DFT results

Ba3Mn2ScO9 in P63/mmc by r2SCAN+U -> resistivity times mean free path along worst axis 73.1 ×10⁻¹⁶ Ω m², spin polarisation of current -98 %
hexagonal hafnium chromium aluminum germanide (Hf3CrAl3Ge2) in P-62m by r²SCAN -> electrons per atom (filled shells, Hf 5d) 3.1, band centre from the Fermi level (filled shells, Hf 5d) -2.84 eV, electrons per atom (filled shells, Cr 3d) 5.3, band centre from the Fermi level (filled shells, Cr 3d) -1.97 eV, electrons per atom (filled shells, Al 3p) 2.2, band centre from the Fermi level (filled shells, Al 3p) -4.18 eV
tetragonal cesium sodium sulfide (CsNaS) in P4/nmm by r2SCAN+rVV10 -> bulk modulus 25 GPa
trigonal copper palladium telluride (Cu2PdTe6) in P-31m by r2SCAN+rVV10 -> states at the Fermi level 0.49 per eV per atom
tetragonal intermetallic MnCu5Ga2 in P4/mmm by r²SCAN -> plasma frequency 5.48 eV, rms Fermi velocity 7.81 ×10⁵ m/s, resistivity times mean free path 13.6 ×10⁻¹⁶ Ω m², lowest plasma frequency 3.63 eV, highest plasma frequency 6.20 eV, resistivity times mean free path along best axis 10.9 ×10⁻¹⁶ Ω m²
tetragonal SrCu2SiS4 in I-42m by r²SCAN -> nearest neighbours (Si–S) 2.13 Å, nearest neighbours (Cu–S) 2.38 Å, nearest neighbours (Sr–S) 2.96 Å
hexagonal intermetallic LaHg2 in P6/mmm by r²SCAN -> states at the Fermi level 0.70 per eV per atom
hexagonal niobium molybdenum sulfide (NbMoS4) in P-6m2 by r2SCAN+rVV10 -> mean Bader charge (Nb) 1.69 e, mean Bader charge (Mo) 1.34 e, mean Bader charge (S) -0.76 e
monoclinic BaSeO4 in P21/c by r²SCAN -> bulk modulus 52 GPa
Tl2HgBr4 in C2/m by r2SCAN+rVV10 -> electrons per atom (filled shells, Tl 6s) 1.9, band centre from the valence band top (filled shells, Tl 6s) -3.45 eV, electrons per atom (filled shells, Tl 6p) 0.9, electrons per atom (filled shells, Hg 5d) 10, band centre from the valence band top (filled shells, Hg 5d) -5.83 eV, electrons per atom (filled shells, Br 4p) 5.4
monoclinic sodium zinc rhodium oxide (Na2ZnRh2O6) in C2/m by r²SCAN -> site moments (Zn) 0.04 μB, site moments (Rh) 0.51 μB
Ba2LaTaO6 in C2/m by r²SCAN -> bulk modulus 132 GPa
pyrochlore Lu2V2O7 in Fd-3m by r2SCAN+U -> Curie temperature 60 K, mean field temperature 86 K, Curie Weiss temperature 86 K, magnon bandwidth 59 meV, spin wave stiffness 103 meV Å², exchange stiffness 0.68 pJ/m [observed: Curie temperature 72.5 K (pyrochlore), Curie-Weiss temperature 97.4 K (from the high-temperature magnetic susceptibility, on a powder)]
rhombohedral scandium selenide (Sc3Se2) in R-3m by r²SCAN -> electrons per atom (filled shells, Sc 3d) 1.9, band centre from the Fermi level (filled shells, Sc 3d) -2.21 eV, electrons per atom (filled shells, Se 4p) 4.7, band centre from the Fermi level (filled shells, Se 4p) -5.07 eV
orthorhombic lithium copper thorium selenide (LiCuThSe3) in Cmcm by HSE -> calculated least direct gap 2.16 eV, calculated band gap with spin-orbit coupling 2.08 eV, calculated least direct gap with spin-orbit coupling 2.14 eV
KH2PO2 in C2/c by r²SCAN -> electron density of states mass 1.8 m_e, effective density of conduction states at 300 K 5.8e+19 per cm³, distance to the next conduction band 0.63 eV, hole mass 4.8 m_e, hole density of states mass 8.0 m_e, effective density of valence states at 300 K 5.7e+20 per cm³
hexagonal cesium rhodium hydride (Cs3Rh2H9) in P63/mmc by r²SCAN -> energy above hull 0.0 meV/atom, cohesive energy 2.78 eV/atom, density 3.88 g/cm³
monoclinic sodium cerium magnesium sulfide (Na2CeMgS4) in P2/m by r2SCAN shifted to the HSE06 gap -> calculated onset above band gap 0.13 eV, onset of direct absorption at 10 per μm 2.59 eV, direct absorption at 589 nm 0.00 per μm, efficiency of an ideal solar cell 0.5 μm thick by direct absorption 13.7 %
ZrTi3Ru2 in P4/mmm by r²SCAN -> resistivity times mean free path along worst axis 20.3 ×10⁻¹⁶ Ω m²
monoclinic intermetallic Au2ZnSn in P21/m by r²SCAN -> reflectance (450 nm) 75 %, reflectance (550 nm) 79 %, reflectance (633 nm) 82 %, reflectance (650 nm) 82 %
tetragonal intermetallic BaLaGa in P4/nmm by r²SCAN -> mean Bader basin volume (Ba) 35.3 Å³, mean Bader basin volume (La) 29.2 Å³, mean Bader basin volume (Ga) 45.9 Å³
trigonal KIrAsO6 in P312 by r²SCAN -> formation energy -1.19 eV/atom
monoclinic intermetallic Cs2Au2Cd3 in C2/m by r²SCAN -> interband ε2 (3 eV) 3.2, interband ε2 (5 eV) 3.0
cubic intermetallic ScMgPd2 in Fm-3m by r²SCAN (remark: metallic, and in good metals electrons carry most of the heat) -> bulk over shear modulus 3.29, longitudinal sound speed 4.76 km/s, transverse sound speed 2.21 km/s, mean sound speed 2.49 km/s, Debye temperature 289 K, minimum lattice thermal conductivity 0.78 W/(m K)
tetragonal intermetallic FeNiCu2 in P4mm by r²SCAN (remark: metallic, and in good metals electrons carry most of the heat) -> bulk over shear modulus 2.50, longitudinal sound speed 5.49 km/s, transverse sound speed 2.80 km/s, mean sound speed 3.14 km/s, Debye temperature 416 K, minimum lattice thermal conductivity 1.2 W/(m K)
tetragonal intermetallic Hf5Co4Pd in P4/mmm by r²SCAN -> mean Bader basin volume (Hf) 14.2 Å³, mean Bader basin volume (Co) 17.8 Å³, mean Bader basin volume (Pd) 21.5 Å³
tetragonal intermetallic Mg3Ag4In in P4/mmm by r²SCAN -> interband ε2 (3 eV) 8.3, interband ε2 (5 eV) 2.0
rhombohedral lutetium magnesium chromium sulfide (Lu3Mg2CrS8) in R-3m by HSE -> calculated band gap 2.43 eV
orthorhombic intermetallic Sc12Ni5Sn in Immm by r²SCAN -> electrons per atom (filled shells, Sn 5p) 3.6, band centre from the Fermi level (filled shells, Sn 5p) -2.52 eV
C10H8N4O2 in P21/c by r2SCAN+rVV10 -> mean Bader basin volume (C) 8.5 Å³, mean Bader basin volume (H) 5.7 Å³, mean Bader basin volume (O) 13.4 Å³, mean Bader basin volume (N) 18.3 Å³
monoclinic TlZrS2Cl in P21/m by HSE -> calculated least direct gap 1.87 eV, calculated band gap with spin-orbit coupling 1.86 eV, calculated least direct gap with spin-orbit coupling 1.86 eV
triclinic intermetallic La4Pt9Al24 in P-1 by r²SCAN -> states at Fermi level with spin-orbit coupling 0.19 per eV per atom, cohesive energy with spin-orbit coupling 4.96 eV/atom